Computed values

Formula; Symmetry; Theory; Bulk modulus [GPa]; measured
tetragonal TiCeGe; I4/mmm; r2SCAN meta-GGA; 73; -
La2Mn3FeSi4; P-4m2; r2SCAN meta-GGA; 92; -
orthorhombic MoNbB₂; Amm2; r2SCAN meta-GGA; 297; -
chalcopyrite CuInS2; I-42d; r²SCAN+rVV10; 77; bulk modulus = 75 GPa